Simulation summary

With DFT-r2SCAN, we obtain for InH₂F (P4/mmm) (-1.5% uniaxial strain along [001]) an average volume per atom of 14.9 Å3/atom.

Calculations on Na3ScF6 (P21/c) with PET-MAD-S 1.6 (machine-learned potential) yield an average volume per atom of 12.9 Å3/atom. In the lab, Na3ScF6 (P21/c) shows a volume of 13.20 Å³/atom (diffraction).